Calculated properties

- Y$_{2}$SnSe$_{4}$ (C2/m): DD-RSH-CAM calculated E$_{g}$ 1.45 eV
- ScTlGeCl$_{6}$ (P312): PBEsol second-order elastic constant C$_{13}$ 13.68 GPa, second-order elastic constant C$_{33}$ 16.30 GPa, second-order elastic constant C$_{44}$ 8.05 GPa, Poisson's ratio from the Hill-averaged bulk and shear moduli 0.353, longitudinal sound speed in the polycrystalline material 2.819 km/s, polycrystalline transverse sound velocity 1.344 km/s
- K2Li3I5 (C2/m), +5.4% shear strain between [001] and [010]: LDA calculated E$_{g}$ 3.97 eV
- Sn3Ge5 (Cm), +1% biaxial strain in the (001) plane: MACE-MPA-0 (machine-learned potential) E(ε) − E(0) 1.435 meV/atom, ⟨σ$_{∥}$⟩ (tension positive) 0.820 GPa
- MgZnGaAl$_{2}$ (I4mm): PET-OMAD-S (machine-learned potential) Voigt–Reuss–Hill shear modulus 24.30 GPa, VRH Young's modulus 64.64 GPa, second-order elastic constant C$_{11}$ 90.18 GPa, second-order elastic constant C$_{12}$ 54.79 GPa, second-order elastic constant C$_{13}$ 36.81 GPa, second-order elastic constant C$_{33}$ 137.3 GPa
- HfPt (P21/m): optB86b-vdW (remark: doubtful: it includes the strain energy of another functional's geometry) formation energy from the elements -1.15 eV/atom [observed: HfPt (Cmcm): formation enthalpy = -226 kJ/mol (experimental value quoted from Gachon et al.)]
- ordered Cd$_{0.2}$Hg$_{0.8}$S$_{0.6}$Te$_{0.4}$ (Cm): PBEsol Voigt–Reuss–Hill shear modulus 14.68 GPa, VRH Young's modulus 40.16 GPa, maximum phonon frequency at Γ (simulation cell) 273.9 cm^-1, Poisson's ratio from the Hill-averaged bulk and shear moduli 0.368, longitudinal sound speed in the polycrystalline material 3.090 km/s, polycrystalline transverse sound velocity 1.413 km/s
- ordered In$_{0.6}$Al$_{0.4}$P$_{0.8}$As$_{0.2}$ (R3m): HSE06 m$_{e}$* 0.12 mₑ